Calculations on La2MgGeO6 (space group R-3) with MACE-MPA-0 (machine-learned potential) yield a V/N of 12.1 Å3/atom. With HSE06, we obtain for B4BiAsSb2 (space group Amm2) (-1.6% equibiaxial strain in (001)) a V/N of 17.0 Å3/atom. Calculations on CuNiCl6 (space group R-3) with r2SCAN yield a V/N of 19.8 Å3/atom. Calculations on GaZnPd2Y4 (space group R-3m) with PBEsol yield a V/N of 21.4 Å3/atom. Calculations on Zr5Ni4Al (space group P4/m) (+1.6% uniaxial strain along [110]) with EAM (force field) yield a V/N of 17.0 Å3/atom. Calculations on Nb7Si (space group I4/mmm) with GFN1-xTB (tight binding) yield a V/N of 18.5 Å3/atom. Calculations on monoclinic TaBiBa2O6 with PBEsol yield a V/N of 15.5 Å3/atom. Calculations on hafnium germanate (HfGeO4) (space group P21/c) with r2SCAN yield a V/N of 10.8 Å3/atom. When HfGeO4 (I41/a) is measured, the volume is 10.34 Å³/atom (diffraction). Calculations on RuPt2NiAl4 (space group Cmmm) (+2% biaxial strain in the (010) plane) with r2SCAN yield a V/N of 13.5 Å3/atom. Calculations on MoV2O6 (space group P-31m) (+3.6% equibiaxial strain in (0001)) with PBEsol yield a V/N of 10.2 Å3/atom. With HSE06, we obtain for IrCuAl2 (space group Cmme) (-1.6% uniaxial strain along [010]) a V/N of 13.2 Å3/atom. With r2SCAN, we obtain for silver aluminum oxide (AgAlO2) (space group Pna21) (+1% equibiaxial strain in (001)) a V/N of 12.8 Å3/atom. In the lab, unstrained AgAlO2 (Pna21) shows a volume of 12.73 Å³/atom (diffraction).